DFT results

rhombohedral Hf6NO in R-3 was studied in r2SCAN, where its lattice constant a equals 5.560 Å, its lattice constant c equals 15.46 Å, its density equals 13.25 g/cm³ and its mean distance to the nearest neighbour equals 2.225 Å.
Within rVV10, orthorhombic C4H4I2ZnN2 in Imma (1.5 GPa) is found to have a lattice constant a of 7.242 Å, a lattice constant b of 7.888 Å, a lattice constant c of 12.79 Å, a density of 3.629 g/cm³, a mean distance to the nearest neighbour of 1.483 Å and a shortest distance from C to its first shell of neighbours of 1.086 Å.
Within r2SCAN, Au5Zn in P-62m is found to have a lattice constant a of 4.982 Å, a lattice constant c of 4.754 Å, a density of 17.07 g/cm³, a mean distance to the nearest neighbour of 2.848 Å, a shortest distance from Au to its first shell of neighbours of 2.820 Å and a longest distance from Au to its first shell of neighbours of 2.909 Å.
Within PBEsol, rhombohedral AlScYLaO6 in R3 (biaxially strained by +1.6% in the (0001) plane) is found to have a lattice constant a of 5.597 Å, a lattice constant c of 13.14 Å, a density of 5.529 g/cm³, a mean distance to the nearest neighbour of 2.024 Å, a shortest distance from Al to its first shell of neighbours of 1.924 Å and a longest distance from Al to its first shell of neighbours of 1.939 Å.
Within r2SCAN, cubic SnCu6O8 in Fm-3m (6 GPa) is found to have a lattice constant a of 9.041 Å, a density of 5.645 g/cm³ and a mean distance to the nearest neighbour of 1.912 Å.
Within r2SCAN, CoPt2Ge4 in C2/m is found to have a lattice constant a of 11.99 Å, a lattice constant b of 3.383 Å, a lattice constant c of 6.192 Å, a density of 10.99 g/cm³, a mean distance to the nearest neighbour of 2.427 Å and a β of the conventional cell of 117.2 °.
cubic K3TeF in Pm-3m was studied in r2SCAN, where its lattice constant a equals 5.256 Å, its density equals 3.018 g/cm³ and its mean distance to the nearest neighbour equals 2.846 Å. Measurements on it find a = 5.255 Å (powder X-ray diffraction).
Within r2SCAN, monoclinic AuPd8Ge2 in C2/m (biaxially strained by -1.5% in the (001) plane) is found to have a lattice constant a of 13.96 Å, a lattice constant b of 3.939 Å, a lattice constant c of 6.531 Å, a density of 11.88 g/cm³, a mean distance to the nearest neighbour of 2.511 Å and a shortest distance from Ge to its first shell of neighbours of 2.450 Å.
Within rVV10, tetragonal CoNbSe2 in P-4m2 (biaxially strained by +3.6% in the (001) plane) is found to have a lattice constant a of 3.917 Å, a lattice constant c of 5.841 Å, a density of 5.740 g/cm³, a mean distance to the nearest neighbour of 2.549 Å, a shortest distance from Se to its first shell of neighbours of 2.549 Å and a longest distance from Se to its first shell of neighbours of 2.549 Å.
Within PBEsol, hexagonal ordered Mg0.5Zn0.5Se in P-6m2 is found to have a lattice constant a of 4.354 Å, a lattice constant c of 5.650 Å, a density of 4.433 g/cm³ and a mean distance to the nearest neighbour of 2.514 Å.
Hf9Ta2NbO3 in P-3m1 (-2.25% uniaxial strain along [0001]) was studied in r2SCAN, where its lattice constant a equals 6.291 Å, its lattice constant c equals 7.500 Å, its density equals 13.63 g/cm³, its mean distance to the nearest neighbour equals 2.381 Å, its shortest distance from O to its first shell of neighbours equals 2.203 Å and its longest distance from O to its first shell of neighbours equals 2.206 Å.
hexagonal PdTiGe in P-62m was studied in r2SCAN, where its lattice constant a equals 6.594 Å, its lattice constant c equals 3.715 Å, its density equals 8.080 g/cm³, its mean distance to the nearest neighbour equals 2.562 Å, its shortest distance from Ge to its first shell of neighbours equals 2.477 Å and its longest distance from Ge to its first shell of neighbours equals 2.723 Å. Experiment gives it a = 6.603, c = 3.7 Å (X-ray diffraction).
Within HSE06, Mg2HgZnS4 in Cm (-1.5% biaxial strain in the (010) plane) is found to have a lattice constant a of 13.02 Å, a lattice constant b of 4.056 Å, a lattice constant c of 6.864 Å, a density of 4.119 g/cm³, a mean distance to the nearest neighbour of 2.398 Å and a shortest distance from Zn to its first shell of neighbours of 2.332 Å.
trigonal Sn3Hf2Te10 in P-3m1 (biaxially strained by +1% in the (0001) plane) was studied in r2SCAN+D3(BJ), where its lattice constant a equals 4.092 Å, its lattice constant c equals 33.46 Å, its density equals 6.808 g/cm³, its mean distance to the nearest neighbour equals 2.927 Å, its shortest distance from Sn to its first shell of neighbours equals 2.941 Å and its longest distance from Sn to its first shell of neighbours equals 2.947 Å.
Within HSE06, InAl4As4Sb in R3m (+0.5% biaxial strain in the (0001) plane) is found to have a lattice constant a of 4.162 Å, a lattice constant c of 50.70 Å, a density of 4.218 g/cm³, a mean distance to the nearest neighbour of 2.498 Å, a shortest distance from As to its first shell of neighbours of 2.447 Å and a longest distance from As to its first shell of neighbours of 2.642 Å.
Within r2SCAN, tetragonal In5Ni2Zr in I4/mmm (biaxially strained by +0.5% in the (001) plane) is found to have a lattice constant a of 4.363 Å, a lattice constant c of 15.83 Å, a density of 8.627 g/cm³, a mean distance to the nearest neighbour of 2.737 Å, a shortest distance from In to its first shell of neighbours of 2.621 Å and a longest distance from In to its first shell of neighbours of 3.212 Å.
rhombohedral MnTi4Se8 in R-3m was studied in PBEsol, where its lattice constant a equals 7.002 Å, its lattice constant c equals 18.75 Å, its density equals 5.494 g/cm³ and its mean distance to the nearest neighbour equals 2.540 Å.
Within r2SCAN, orthorhombic PdPtNi4Mn2 in Pmmm (biaxially strained by +0.75% in the (001) plane) is found to have a lattice constant a of 3.701 Å, a lattice constant b of 3.723 Å, a lattice constant c of 7.319 Å, a density of 10.64 g/cm³, a mean distance to the nearest neighbour of 2.601 Å and a shortest distance from Pd to its first shell of neighbours of 2.602 Å.
rhombohedral tantalum(IV) telluride in R3m (6 GPa) was studied in r2SCAN+D3(BJ), where its lattice constant a equals 3.584 Å, its lattice constant c equals 19.56 Å, its density equals 9.984 g/cm³, its mean distance to the nearest neighbour equals 2.752 Å and its mean distance from the Te site to its 3 nearest neighbours equals 2.753 Å. Measurements on TaTe2 (C2/m) at ambient pressure find a density of 9.4 g/cm³.
Within HSE06, Ba2TeSe2 in I4/mmm is found to have a lattice constant a of 4.553 Å, a lattice constant c of 16.74 Å, a density of 5.361 g/cm³ and a mean distance to the nearest neighbour of 3.007 Å.
Ni8As2P in C2/m (+0.8% biaxial strain in the (001) plane) was studied in r2SCAN, where its lattice constant a equals 12.87 Å, its lattice constant b equals 3.784 Å, its lattice constant c equals 5.656 Å, its density equals 8.586 g/cm³, its mean distance to the nearest neighbour equals 2.273 Å and its shortest distance from P to its first shell of neighbours equals 2.231 Å.
Within HSE06, trigonal Ca2H3Br in P-3m1 (under uniaxial strain of -0.8% in the [0001] direction) is found to have a lattice constant a of 3.911 Å, a lattice constant c of 6.825 Å, a density of 2.996 g/cm³, a mean distance to the nearest neighbour of 2.446 Å, a shortest distance from H to its first shell of neighbours of 2.270 Å and a longest distance from H to its first shell of neighbours of 2.588 Å. Experiment gives unstrained Ca2H3Br (P-3m1) a = 3.914, c = 6.97 Å (cell quoted from ICSD entry 420928).
monoclinic Pt3CoGeSi3 in Pm (biaxially strained by -2.4% in the (010) plane) was studied in r2SCAN, where its lattice constant a equals 5.290 Å, its lattice constant b equals 3.657 Å, its lattice constant c equals 5.867 Å, its density equals 11.72 g/cm³, its mean distance to the nearest neighbour equals 2.348 Å and its shortest distance from Co to its first shell of neighbours equals 2.315 Å.
Within r2SCAN, monoclinic ScYN2 in C2/m (under uniaxial strain of -4.5% in the [010] direction) is found to have a lattice constant a of 5.824 Å, a lattice constant b of 9.568 Å, a lattice constant c of 5.808 Å, a density of 5.275 g/cm³, a mean distance to the nearest neighbour of 2.284 Å and a shortest distance from Y to its first shell of neighbours of 2.307 Å.